rhombohedral CoTi [R-3m, No. 166]; DFT-LDA (remark: doubtful: it includes the strain energy of another functional's geometry); formation enthalpy -0.40 eV/atom [measured: CoTi (Pm-3m): formation enthalpy = -82.6 kJ/mol (298 K, direct synthesis calorimetry)]